Calculated properties

According to mTASK, PdTl2Br4Cl2 (I4/mmm, no. 139) has an average electron effective mass of 0.78 m_0.
At the B1WC level, K5CoPoO2 (P4/mmm) shows a calculated energy gap between occupied and unoccupied states of 1.881 eV and a maximum local spin moment of 1.834 Bohr magnetons.
At the MACE-MPA-0 (machine-learned potential) level, a substitutional tellurium impurity at the iodine site (TeI) in RbSr2O6I (R-3, no. 148) (1 out of 4) shows a ΔE_sub of -1.99 eV.
According to PBEsol, the Cs5HBr4(100) surface (I4/mmm, no. 139) (slab thickness = 10.1 Å) has an EA of 1.32 eV.
At the PBEsol level, the Cd2Zn3SSe4(100) surface (C2, no. 5) (slab thickness = 18.2 Å) shows an EA of 4.66 eV.
According to MS-B86bl, D03 Fe3Ga has a N(E) within ~0.4 eV of E_F of 0.883 states/eV per atom, a spin polarization near E_F of -43.69 % and a maximum local spin moment of 2.346 Bohr magnetons. Measurements on Fe3Ga (Fm-3m) find an ordered moment of 2.5 μB (for Fe).
According to PBEsol, a neutral vacancy on the zinc sublattice (VZn) (9-fold site) in Ni2Zn3Sn2 (P6_3/mmc, no. 194) (supercell size: 42 atoms, reference: pure elements) has an energy of formation of 1.15 eV.
At the LDA level, the (110) surface of HfPdCuGa (F-43m) (6.6 Å film) shows a work function φ of 4.25 eV.
According to r2SCAN+SOC, a neutral Ta-on-Hf antisite in HfTa2C2 (Immm) (35-atom cell, from the pure elements) (remark: doubtful: it includes the strain energy of another functional's geometry) has an energy of formation of 0.82 eV.
At the r2SCAN level, the ZrAu2Ga(110) surface (Fm-3m, no. 225) (slab thickness = 4.6 Å) shows a mean nearest-neighbor separation of 2.796 Å, a height difference between the highest and lowest nuclei in the film of 2.819 Å and a minimum nearest-neighbour distance of 2.737 Å.
According to PBEsol, the W5Mo(100) surface (C2/m, no. 12) (slab thickness = 14.2 Å) (remark: doubtful: this method may have relaxed the cell to another structure than the given one) has a surface energy per unit area of 4.34 J/m2.
At the r2SCAN level, the Hf4CuZn(110) surface (P4/mmm, no. 123) (slab thickness = 4.5 Å) shows a N(E) within ~0.2 eV of E_F of 1.231 states/eV per atom.